Simulation summary

- tetragonal Pb2InO3F (P4/nmm): HISS calculated band gap 3.44 eV
- trigonal Ta2Si (P-3m1), ε_biax = -2% in the (10-10) plane: HSE06 calculated band gap 0.00 eV; vs expt.: unstrained Ta2Si (I4/mcm): band gap 0 eV (metallic, no gap)
- fcc Ca: HSE06 calculated band gap 0.00 eV; vs expt.: band gap 0 eV (a metal, no gap)
- tetragonal ZrTi2W (P4/mmm): HSE06 calculated band gap 0.00 eV